- Ge2Si (space group I-4m2), neutral Cu interstitial, 30-atom cell, Si-rich: PET-OMAD-S (machine-learned potential) E_f 1.4 eV
- gallium arsenide (space group I-4m2): MACE-MPA-0 (machine-learned potential) volume 24 Å3/atom; vs expt.: GaAs (F-43m): volume 22.59 Å³/atom (diffraction)